Computed values

* ordered Zn₄Al₀.₅Ga₀.₅ in C2/m, (001) in-plane biaxial strain of -1.5%: HISS V/N 15 Å³ per atom
* ordered Hf₂Te₀.₅S₀.₅ in Pmma: PET-OMAD-S (machine-learned potential) V/N 21 Å³ per atom
* ordered NbHfS₃.₅Te₀.₅ in Pm: rVV10 V/N 22 Å³ per atom
* ordered VMn₂Ge₀.₅Si₀.₅ in I4mm: r2SCAN (remark: doubtful) V/N 12 Å³ per atom
* In₂B₃P₄Sb in Cm: PET-MAD-S 1.6 (machine-learned potential) V/N 18 Å³ per atom
* Li₂HgSiS₂Se₂ in Aem2: PBEsol V/N 22 Å³ per atom
* MgNbOsAl in F4̄3m: PBEsol V/N 15 Å³ per atom
* TiNb₁₁ in Immm: r2SCAN V/N 18 Å³ per atom
* ordered Sc₀.₇₅Al₀.₂₅N in C2/m: PBEsol V/N 11 Å³ per atom
* BaMnO₂ in P3₁21: SevenNet-0 (machine-learned potential) V/N 19 Å³ per atom
* GaCl₃ in P1̄: SevenNet-l3i5+D3(BJ) (machine-learned potential) V/N 29 Å³ per atom; vs experimental value: GaCl3 (C2/m): volume = 29.31 Å³/atom (diffraction)
* C₇H₆Cl₄N₂O₂ in Cc: LDA V/N 12 Å³ per atom; vs experimental value: volume = 13.28 Å³/atom (295 K, diffraction)
* Pd₃PtCu₄ in Im3̄m: PBEsol V/N 13 Å³ per atom
* ε-TaN in P6̄2m, uniaxial strain ε = +3% along [11̄00]: r2SCAN V/N 12 Å³ per atom; vs experimental value: unstrained TaN (P-62m): volume = 11.34 Å³/atom (diffraction)
* CSe₂ in P4₂/mnm, starting from the P41212 structure: rVV10 V/N 29 Å³ per atom
* TiSnTe₄ in Cmc2₁: r2SCAN+rVV10 V/N 30 Å³ per atom
* C15 PuAl₂: HISS (remark: not the ground state) V/N 20 Å³ per atom
* HfPd₉Si₂ in P4/mmm: r2SCAN V/N 15 Å³ per atom
* ZrTi₂Pd₅ in P4/mmm: r2SCAN V/N 16 Å³ per atom
* FeW₃ in Fm3̄m: PET-OMat-S (machine-learned potential) V/N 15 Å³ per atom
* VWAl in P3m1: rev-vdW-DF2 V/N 15 Å³ per atom
* La₂Ni₂O₅ in C2/c: PET-OMat-S (machine-learned potential) V/N 13 Å³ per atom
* InBr in Cmcm, (010) in-plane biaxial strain of -1.5%: AM05 V/N 31 Å³ per atom; vs experimental value: unstrained InBr (Cmcm): volume = 32.67 Å³/atom (diffraction)
* K4CdZnSn2 in C2/m, C2/m order with 100% unlike pairs: r2SCAN V/N 37 Å³ per atom
* HfPdCuIn in F4̄3m: SevenNet-0 (machine-learned potential) V/N 17 Å³ per atom
* VSTe in P2/m: r2SCAN+rVV10 V/N 22 Å³ per atom
* In₂Al₅P₅Sb₂ in R3m, uniaxial strain ε = +3% along [112̄0]: PBEsol V/N 25 Å³ per atom
* TaMoCo₃Ni₃ in Amm2: HSE06 V/N 11 Å³ per atom
* CaFeSb₂O₆ in R3: r2SCAN (remark: doubtful: the cell isn't fully relaxed) V/N 14 Å³ per atom
* wurtzite CdSe in P6₃mc: Stillinger-Weber (force field) V/N 28 Å³ per atom; vs experimental value: volume = 28.05 Å³/atom (diffraction)
* ordered Cd₀.₂₅Mg₀.₅Zn₀.₂₅S in P3m1, P3m1 configuration, 10% heteroatomic pairs: PBEsol V/N 22 Å³ per atom
* MgB₂O₄ in I4/m: HSE06 V/N 10 Å³ per atom